Calculated properties

Experimentally, LaVO3 (Pnma) has a volume of 12.11 Å³/atom (diffraction). DFT (r2SCAN) predicts that LaVO3 (R-3c, No. 167) has a mean atomic volume of 12.0 Å³ per atom.

Experimentally, LiZnN (F-43m) has a volume of 9.67 Å³/atom (diffraction). DFT (LDA) predicts that LiZnN (F-43m, No. 216) has a mean atomic volume of 9.2 Å³ per atom.

PET-OMat-S (machine-learned potential) predicts that Ta3Nb2VN6 (Pm, No. 6) (-1% (100) biaxial strain) has a mean atomic volume of 10.5 Å³ per atom.

Measurements on PbHfO3 (Pbam) at ambient pressure find a volume of 14.10 Å³/atom (100 K, diffraction). SevenNet-l3i5 (machine-learned potential) gives cubic PbHfO3 (Pm-3m) (at 5 GPa) a mean atomic volume of 14.0 Å³ per atom.